Simulation summary

When RhScCa₂O₆ (P2₁/c) is calculated with r²SCAN, the Rh atomic magnetic moment μ(Rh) is 0.91 μB.
We ran HSE06 on γ′-gallium selenide (R-3m) and found that its calculated minimum direct band gap is 1.70 eV and its calculated fundamental gap including spin–orbit effects is 1.68 eV. Measurements on GaSe (2H epsilon layered hexagonal, P-6m2) find a smallest direct gap of 2.02 eV (300 K, optical absorption). Measurements on GaSe (phase not stated) find a band gap of 2.0 eV.
We ran r²SCAN on Rb3PbIn3O8 (R-3m) and found that its basal-plane hole effective mass is 3.3 mₑ and its mh* along c is 13 mₑ.
When RbAg3Zn4F12 (Im-3) is calculated with r²SCAN, the energy separation between the two highest valence bands is 0.00 eV.
When YHfNi2As2 (P63/mmc) is calculated with r²SCAN, the DOS-weighted average of E − EF over occupied As 4s states is -11.99 eV, the occupation n_4p per As atom is 3.9 and the DOS-weighted average of E − EF over occupied As 4p states is -4.06 eV.
We ran r²SCAN on ReNb₃Ta₄ (P4/mmm) and found that its ρ × λ (worst axis) is 11.9 ×10⁻¹⁶ Ω m².
When Al₃Zn₂Sr (P6/mmm) is calculated with r²SCAN, the nearest-neighbour Zn–Al distance is 2.67 Å and the nearest-neighbour Sr–Zn distance is 3.28 Å.
We ran r2SCAN+rVV10 on UY₃Cs₄Te₈ (R-3m) and found that its ΔHf is -1.57 eV per atom.